First-principles data

We ran BLYP on double perovskite Ba₂MgWO₆ and found that its static permittivity is 27.6. As measured, it has a static permittivity of 19 (complex perovskite, at microwave frequency).

When BiTeI (P3m1) is calculated with HSE06+D3, the static permittivity is 27.4.

We ran HSE06+D3 on Ba(N3)2 (P21/m) and found that its static permittivity is 7.1. In the lab, Ba(N3)2 (P21/m) shows a static permittivity of 7.7.

We ran revPBE on cubic SrCl₂ and found that its static permittivity is 9.8. Measurements on it find a static permittivity of 9.19 (298 K).

We ran r2SCAN, with HSE06's ε∞ on CaCuP₂O₇ (P2₁/c) and found that its static permittivity is 7.7. When CaCuP2O7 (P21/c) is measured, the static permittivity is 7.33 (ceramic, microwave frequency).

When hexagonal perovskite Ba₅Nb₄O₁₅ is calculated with r2SCAN+D3, the static permittivity is 58.9. Experimentally, Ba5Nb4O15 (P-3m1) has a static permittivity of 42 (powder, microwave dielectric resonator).

When zinc-blende InP is calculated with HSEsol, the static permittivity is 11.9. In the lab, it shows a static permittivity of 12.4 (300 K).

We ran RPBE on CaTe₂O₅ (P2₁/c) and found that its static permittivity is 12.2. In experiments on CaTe2O5 (phase not stated), the static permittivity is 19.3 (ceramic, at 10 GHz).

We ran r2SCAN0 on PrScO3 (Pnma) and found that its static permittivity is 21.3. Experiment gives PrScO3 (Pnma) a static permittivity of 29 (film, along b, microwave microscopy).

We ran r2SCAN+D4 on antifluorite Mg₂Sn (Fm-3m) and found that its static permittivity is 21.6. Measurements on it find a static permittivity of 23.75.

When diamond (C) is calculated with RPBE, the static permittivity is 5.9. As measured, it has a static permittivity of 5.7 (diamond, dc).

When gamma-CuBr is calculated with r2SCAN+D4, the static permittivity is 7.1. When it is measured, the static permittivity is 8 (ZnS type).

When MgAl₂O₄ spinel is calculated with PBEsol, the static permittivity is 8.3. Experiment gives it a static permittivity of 8.2 (spinel, ceramic, at 1 MHz).

We ran r2SCAN+D4 on hexagonal YInO₃ (P6₃cm) and found that its static permittivity is 12.5. When it is measured, the static permittivity is 10 (295 K, impedance spectroscopy).

When orthorhombic HoFeO₃ is calculated with HSE06, the static permittivity is 25.7.

When NdAlO₃ perovskite (R-3c) is calculated with revPBE+D3, the static permittivity is 24.0. In experiments on NdAlO3 (R-3c), the static permittivity is 22.3 (ceramic, at 10 GHz).

When B₄C (Cm) is calculated with LDA, the static permittivity is 8.3. Experimentally, B4C (rhombohedral, R-3m) has a static permittivity of 10.

When aragonite CaCO₃ is calculated with r2SCAN+D3, the static permittivity is 8.7. When CaCO3 (Pnma) is measured, the static permittivity is 8.67 (aragonite, at 1 MHz).

We ran r2SCAN+D4 on YAlO₃ perovskite and found that its static permittivity is 16.5. Measurements on it find a static permittivity of 16 (orthorhombic, at 1 MHz).

When rock-salt AgCl (Fm-3m) is calculated with HSE06, the static permittivity is 14.3. Experimentally, AgCl (Fm-3m) has a static permittivity of 11.1.

We ran PBE0 on orthorhombic LaGaO₃ (Pnma) and found that its static permittivity is 25.9. Experimentally, LaGaO3 (Pnma) has a static permittivity of 27 (by microwave measurement, on a polycrystal).

We ran r2SCAN+D4 on zinc-blende AgI and found that its static permittivity is 6.4. Experimentally, AgI (F-43m) has a static permittivity of 10 (sphalerite).

We ran PBEsol on orthorhombic BaSi₂O₅ and found that its static permittivity is 8.4. In the lab, it shows a static permittivity of 6.7 (polycrystal, 92% dense, Hakki-Coleman resonator).

We ran r2SCAN+D3 on K₂Mo₃O₁₀ (C2/c) and found that its static permittivity is 8.2. When it is measured, the static permittivity is 5.6 (ceramic, microwave, sintered at 520 C).

When Na₂W₂O₇ (Cmce) is calculated with HSE06, the static permittivity is 8.7. In experiments on Na2W2O7 (Cmce), the static permittivity is 8.1 (ceramic, microwave frequency).

We ran r2SCAN on Sr₂Nb₂O₇ (Cmc2₁) and found that its static permittivity is 48.7. In experiments on it, the static permittivity is 42 (at 100 kHz).

When Ba₂TiGe₂O₈ (Cmm2) is calculated with revPBE+D3, the static permittivity is 22.3.

We ran r2SCAN0 on Ca3Al2Si3O12 (Ia-3d) and found that its static permittivity is 8.2. Experimentally, it has a static permittivity of 7.6 (grossularite garnet).

When (NH₄)₆Sb₄(SO₄)₃F₁₂ (P3) is calculated with PBEsol, the static permittivity is 9.9. In experiments on it, the static permittivity is 7.6 (single crystal, along a, independent of temperature).

We ran HSEsol on Mg3(BO3)2 (Pnnm) and found that its static permittivity is 7.0. As measured, it has a static permittivity of 7.2 (ceramic, at 16 GHz).

We ran LDA on KIO4 (I41/a) and found that its static permittivity is 6.6. Experimentally, it has a static permittivity of 5.09 (scheelite structure, polycrystal, 298 K).

We ran r2SCAN on Ca₂ZnSi₂O₇ (P-42₁m) and found that its static permittivity is 10.7. Measurements on it find a static permittivity of 11 (polycrystal, microwave measurement).